| Crystal | Space group | Case | Method | Remark | Result | expt. |
|---|---|---|---|---|---|---|
| AgTaS3 (silver tantalum sulfide) | No. 63 | - | DFT-PBE | - | lattice constant a 3.393 Å; lattice constant b 14.31 Å; lattice constant c 7.778 Å; density 6.770 g/cm³; mean distance to the nearest neighbour 2.502 Å; shortest distance between two atoms 2.447 Å | a = 3.376, b = 14.061, c = 7.749 Å (diffraction, on the paper's own axes); AgTaS3 (phase not stated): density = 6.82 g/cm³ (orthorhombic, layered) |
| C1 Hf1 Si1 Ti1 | No. 31 | - | DFT-PBEsol | - | lattice constant a 3.040 Å; lattice constant b 6.955 Å; lattice constant c 5.096 Å; density 8.212 g/cm³; mean distance to the nearest neighbour 2.219 Å; shortest distance between two atoms 2.112 Å | - |
| CoNiGe2 (cobalt nickel germanide) | No. 31 | - | DFT-PBE | - | lattice constant a 3.390 Å; lattice constant b 5.333 Å; lattice constant c 5.957 Å; density 8.106 g/cm³; mean distance to the nearest neighbour 2.341 Å; shortest distance between two atoms 2.330 Å | - |
| niccolite (nickel arsenide) | - | - | DFT-PBE | - | lattice constant a 3.649 Å; lattice constant c 5.047 Å; density 7.626 g/cm³; mean distance to the nearest neighbour 2.455 Å; shortest distance between two atoms 2.455 Å | a = 3.618, c = 5.034 Å (niccolite, 298 K, X-ray diffraction), density = 7.78 g/cm³ (nickeline, from specific gravity) |
| mawbyite (H2PbFe2As2O10) | - | Pt replacing Fe, doped with 25% platinum | DFT-PBE | not the ground state | lattice constant a 9.277 Å; lattice constant b 6.359 Å; lattice constant c 7.725 Å; mean distance from the doped site to its 6 nearest neighbours 2.036 Å; change in volume per atom 1.212 % | - |
| FeNiB2 (iron nickel boride) | No. 26 | - | DFT-PBE | - | lattice constant a 3.052 Å; lattice constant b 3.936 Å; lattice constant c 5.261 Å; density 7.155 g/cm³; mean distance to the nearest neighbour 1.959 Å; shortest distance between two atoms 1.833 Å | - |
| PdPtAs4 (palladium platinum arsenide) | No. 2 | - | DFT (r2SCAN) | - | lattice constant a 4.751 Å; lattice constant b 4.775 Å; lattice constant c 6.195 Å; density 8.317 g/cm³; mean distance to the nearest neighbour 2.434 Å; shortest distance between two atoms 2.431 Å | - |
| C2 Si1 W1 | No. 186 | - | DFT (LDA) | - | lattice constant a 3.068 Å; lattice constant c 11.11 Å | - |
| C1 Ge1 Si1 Sn1 | No. 156 | As replacing Sn, sublattice concentration 1/9 | DFT-PBEsol | - | lattice constant a 3.702 Å; lattice constant c 6.143 Å; mean distance from the doped site to its 3 nearest neighbours 2.165 Å; change in volume per atom -0.640 % | - |
| TiSn4S10 (titanium tin sulfide) | - | atomically thin sheet | DFT-PBEsol | - | lattice constant a 3.592 Å; lattice constant b 31.32 Å; height between the outermost atoms 3.010 Å | - |
| MoGeSi | I4mm | Nb substituting for Mo, 1 in 9 | DFT-PBE | - | lattice constant a 3.284 Å; lattice constant c 8.123 Å; mean distance from the doped site to its 10 nearest neighbours 2.700 Å; change in volume per atom 0.892 % | - |
| ordered Mg0.25Zn0.75O | No. 156 | Cd replacing Mg, sublattice concentration 1/4 | DFT-PBEsol | - | lattice constant a 3.269 Å; lattice constant c 10.46 Å; mean distance from the doped site to its 4 nearest neighbours 2.154 Å; change in volume per atom 2.055 % | - |
| Sc2InN3 (scandium indium nitride) | No. 12 | Pb replacing In, doped with 16.7% lead | DFT-PBEsol | - | lattice constant a 10.63 Å; lattice constant b 3.232 Å; lattice constant c 9.108 Å; mean distance from the doped site to its 6 nearest neighbours 2.392 Å; change in volume per atom 1.430 % | - |
| C3 Si5 | No. 6 | As replacing Si (site 4 of 5), sublattice concentration 1/20 | DFT (r2SCAN) | - | lattice constant a 5.702 Å; lattice constant b 3.211 Å; lattice constant c 5.881 Å; mean distance from the doped site to its nearest neighbour 1.951 Å; change in volume per atom 0.862 % | - |
| WMo2Se6 | Cm | S substituting for Se (site 4 of 6), 1 in 18 | PBE+D3(BJ) | - | lattice constant a 12.79 Å; lattice constant b 3.274 Å; lattice constant c 9.859 Å; mean distance from the doped site to its 3 nearest neighbours 2.408 Å; change in volume per atom -0.632 % | - |
| phenacite-type germanium nitride | - | S replacing N (site 2 of 2), doped with 6.25% sulfur | DFT-PBEsol | - | lattice constant a 8.259 Å; lattice constant c 3.138 Å; mean distance from the doped site to its 3 nearest neighbours 2.259 Å; change in volume per atom 5.480 % | - |
| AlInN2 | Cm | - | DFT-PBE | - | lattice constant a 12.23 Å; lattice constant b 3.334 Å; lattice constant c 5.827 Å | - |
| Pt3 Se2 Te4 | No. 8 | Bi replacing Te (site 1 of 4), doped with 12.5% bismuth | DFT-PBE | - | lattice constant a 12.70 Å; lattice constant b 4.011 Å; lattice constant c 8.834 Å; mean distance from the doped site to its 3 nearest neighbours 2.796 Å; change in volume per atom 0.758 % | - |
| ordered W0.5Mo0.5S0.5Te1.5 | No. 156 | - | rev-vdW-DF2 | - | lattice constant a 3.436 Å; lattice constant c 13.66 Å | - |
| Ga2AlB2P5 | Cm | Si substituting for P (next to 4 Ga), 1 in 15 | DFT-PBE | - | lattice constant a 6.253 Å; lattice constant b 3.612 Å; lattice constant c 15.29 Å; mean distance from the doped site to its 4 nearest neighbours 2.327 Å; change in volume per atom 0.141 % | - |
| β-gallium(II) sulfide | No. 194 | - | r²SCAN+D3(BJ) | - | lattice constant a 3.575 Å; lattice constant c 15.53 Å | a = 3.585 Å (GaS type) |
| cadmium diarsenide (CdAs2) | No. 98 | - | DFT (r2SCAN) | - | lattice constant a 8.051 Å; lattice constant c 4.712 Å | a = 7.95, c = 4.67 Å (powder, X-ray diffraction) |
| O2 Sc2 Se1 | No. 139 | - | DFT-PBE | - | lattice constant a 3.629 Å; lattice constant c 11.40 Å; density 4.444 g/cm³; mean distance to the nearest neighbour 2.295 Å; mean distance from Sc to its 4 nearest neighbours 2.080 Å | - |
| chalcopyrite-type zinc germanium phosphide | - | - | DFT (r2SCAN) | - | lattice constant a 5.444 Å; lattice constant c 10.72 Å | a = 5.46, c = 10.71 Å (chalcopyrite, 298 K) |
| ordered Ge1.5Si1.5N4 | No. 44 | C replacing N (site 4 of 4), sublattice concentration 1/16 | DFT (r2SCAN) | - | lattice constant a 5.662 Å; lattice constant b 5.645 Å; lattice constant c 8.036 Å; mean distance from the doped site to its 4 nearest neighbours 1.940 Å; change in volume per atom 1.090 % | - |
| ThTc2Si2 (thorium technetium silicide) | No. 139 | Sn replacing Si, (001) biaxial strain ε∥ = +1.6% (ordered-cell indexing), 1 of 10 sublattice sites | DFT-PBEsol | - | lattice constant a 4.259 Å; lattice constant c 9.832 Å; mean distance from the doped site to its 5 nearest neighbours 2.627 Å; change in volume per atom 2.050 % | - |
| LaTi3Si4 (lanthanum titanium silicide) | No. 6 | Sb replacing Si (site 3 of 4), doped with 12.5% antimony | DFT (r2SCAN) | - | lattice constant a 5.314 Å; lattice constant b 3.816 Å; lattice constant c 7.209 Å; mean distance from the doped site to its 9 nearest neighbours 2.859 Å; change in volume per atom 2.523 % | - |
| ordoñezite (zinc antimonate) | - | - | DFT-PBEsol | - | lattice constant a 4.697 Å; lattice constant c 9.350 Å; density 6.518 g/cm³; mean distance to the nearest neighbour 2.006 Å; shortest distance between two atoms 1.995 Å | a = 4.66, c = 9.24 Å (tetragonal), density = 6.64 g/cm³ (ordonezite) |
| indium nitride (InN) | - | Hg replacing In, sublattice concentration 1/18 | DFT (LDA) | - | lattice constant a 3.504 Å; lattice constant c 5.689 Å; mean distance from the doped site to its 4 nearest neighbours 2.242 Å; change in volume per atom 0.475 % | - |
| ε-InSe | P-6m2 | - | PBE+D3(BJ) | - | lattice constant a 4.025 Å; lattice constant c 16.56 Å; density 5.542 g/cm³; mean distance to the nearest neighbour 2.655 Å; mean spacing of the layers 8.278 Å | a = 4.005, c = 16.64 Å (X-ray diffraction); InSe (rhombohedral, R3m): density = 5.59 g/cm³ |
| LiBiBr4 (lithium bismuth bromide) | No. 12 | - | PBE+D3(BJ) | - | lattice constant a 12.84 Å; lattice constant b 4.048 Å; lattice constant c 6.931 Å; density 4.997 g/cm³; mean distance to the nearest neighbour 2.780 Å; β of the conventional cell 98.84 ° | - |
| InAlAs2 | P-3m1 | Cd substituting for Al, 1 in 9 | DFT (r2SCAN) | - | lattice constant a 3.873 Å; lattice constant c 6.450 Å; mean distance from the doped site to its 6 nearest neighbours 2.784 Å; change in volume per atom 1.252 % | - |